First-principles data

Calculations on In2 Se1 Sn1(110) (I-42d) (slab thickness = 6.7 Å) with LDA yield an ionization potential of 4.59 eV. With PBEsol, we obtain for the (010) surface of SrLaAuSTe2 (Cmcm) (7.2 Å film) an ionization potential of 3.94 eV. Calculations on Cl6 La1 Na3(11-20) (R-3) (slab thickness = 7.0 Å) with HSE06 yield a computed smallest direct gap of 6.236 eV. With HSE06, we obtain for tetragonal YC2(001) (I4/mmm) (slab thickness = 6.1 Å) a computed band gap of 0.00 eV. Experiment gives bulk YC2 (I4/mmm) a band gap of 0 eV (a metal, no gap). Calculations on V substituting for Cr in CrN2 (P63/mmc) (1 in 18) with r²SCAN yield a lattice constant a of 2.718 Å, a lattice constant c of 7.330 Å, a mean distance from the doped site to its 6 nearest neighbours of 1.970 Å and a change in volume per atom of 0.442 %. Calculations on a neutral missing Ta atom in Mn1 Se4 Ta2 (P-1) (28-atom host supercell) with HSE06 yield a net spin moment of the cell of 0.575 μB and a largest spin moment on one atom of 4.366 μB. Calculations on Cd3 Sc6 Si1 Zn2 (Amm2) with MACE-MPA-0 (machine-learned potential) yield a bulk modulus of 64 GPa. With BEEF-vdW, we obtain for Tl2MoO4 (C2) a computed widest gap near the Fermi level of 3.266 eV and a computed gap between filled and empty levels of 3.266 eV. Calculations on a Br dopant on a F site (site 2 of 3) in Ca1 Cr1 F5 (C2/c) (substituted fraction x = 1/20) with r²SCAN yield a lattice constant a of 8.893 Å, a lattice constant b of 6.590 Å, a lattice constant c of 7.570 Å, a mean distance from the doped site to its nearest neighbour of 2.417 Å and a change in volume per atom of 1.296 %. With PBEsol, we obtain for the (001) surface of Pd2AuCu2 (C2/m) (12.9 Å film) a surface energy of 1.90 J/m². Calculations on ordered Mg0.5Zn0.5O (I-42d) (at a (001) biaxial strain of +0.75%) with HSE06 yield a computed widest gap near the Fermi level of 3.684 eV and a computed gap between filled and empty levels of 3.684 eV. In experiments on Mg0.5Zn0.5O (alloy), the band gap is 4.5 eV (film). With PBEsol, we obtain for an As dopant on a P site in P1 Pt3 Y1 (Pm) (substituted fraction x = 1/6) a substitution energy of 1.07 eV. With PBEsol, we obtain for Fe2 Ir3 Zn1(101) (P4/mmm) (slab thickness = 10.4 Å) a surface energy of 2.65 J/m². With HSE06, we obtain for a Ga dopant on a Sn site in B1 Rh3 Sn1 (I4/mcm) (substituted fraction x = 1/6) a substitution energy of 0.02 eV. Calculations on Cu1 Mg5 Rh6 (Immm) with HSE12 yield a computed band gap of 0.00 eV. Calculations on a neutral N vacancy (next to 6 Sc) in YSc4AlN6 (Pm) (24-atom cell, from the pure elements) with r²SCAN yield a formation energy of 4.27 eV. With HSE12, we obtain for Cu1 Ga3 Gd1(100) (I4mm) (slab thickness = 4.1 Å) a computed band gap of 0.00 eV. Calculations on a (101) film of TaRu5Si4 (about 9 Å thick (on the ordered crystal's own axes), with Ir for the outermost Ru) with r²SCAN yield a density of states within about 0.2 eV of the Fermi level of 0.315 states/eV per atom. Calculations on As1 Ba3 Na3 Sb2(10-10) (P-62m) (slab thickness = 14.4 Å) with HSE06 yield a computed band gap of 1.01 eV. With r²SCAN, we obtain for Hf1 N2 Ti2(100) (Immm) (slab thickness = 4.6 Å) a density of states within about 0.2 eV of the Fermi level of 0.730 states/eV per atom. Calculations on an I dopant on a Se site (site 1 of 2) in ordered MoSe0.5Te1.5 (P1) (substituted fraction x = 1/4) with HSE06 yield a computed widest gap near the Fermi level of 0.498 eV and a computed gap between filled and empty levels of 0.000 eV. With PBEsol, we obtain for a Pb dopant on an Al site (8-fold site) in Al4 Co1 Rh3 (P4/mmm) (substituted fraction x = 1/16) a lattice constant a of 2.961 Å, a lattice constant c of 11.89 Å, a mean distance from the doped site to its 8 nearest neighbours of 2.663 Å and a change in volume per atom of 2.755 %. With PBEsol, we obtain for a neutral Pt-on-W antisite (next to 4 Pt, 4 Ru and 4 W) in W3Ru3Pt2 (Pmmm) (32-atom cell, from the pure elements) a formation energy of -0.14 eV. Calculations on Se4 Ta3 Te2 (Cm) with HSE12 (remark: doubtful: it includes the strain energy of another functional's geometry) yield an energy of mixing from TaTe2 and TaSe2 in the C2/m structure of 1.439 meV/atom. Calculations on a neutral N interstitial in Mo4C3Si (Pmm2) (32-atom cell) with vdW-DF3-opt1 yield a density of states within about 0.4 eV of the Fermi level of 0.336 states/eV per atom. With GW (G0W0 from r²SCAN), we obtain for Sb substituting for As (site 3 of 3) in Al7P2As5 (Imm2) (1 in 10) a computed widest gap near the Fermi level of 1.879 eV and a computed gap between filled and empty levels of 1.879 eV. With r²SCAN, we obtain for the (100) surface of Pd7AlGe2 (I4/mmm) (4.0 Å film) a mean distance to the nearest neighbour of 2.494 Å, a distance between the film's outermost nuclei of 3.179 Å and a shortest distance between two atoms of 2.435 Å. With vdW-DF-cx, we obtain for Cu1 Ni1 Rh1 Zn1(110) (F-43m) (slab thickness = 4.1 Å) (remark: doubtful) a work function of 4.74 eV. Calculations on Cr4 Ni1 V5(110) (P4/mmm) (slab thickness = 4.1 Å) with HSEsol (remark: doubtful: it includes the strain energy of another functional's geometry) yield a surface energy of 3.24 J/m². With LDA, we obtain for a Rh dopant on a Pd site in In1 Pd3 (Pm-3m) (substituted fraction x = 1/24) a density of states within about 0.4 eV of the Fermi level of 0.815 states/eV per atom. Calculations on a Mg dopant on an In site (10-fold site) in Ag1 In3 (Pm-3m) (substituted fraction x = 1/18) with PBEsol yield a substitution energy of -0.24 eV. Calculations on KAlSiO4 (I-4) with HSEsol yield a computed widest gap near the Fermi level of 6.326 eV and a computed gap between filled and empty levels of 6.326 eV.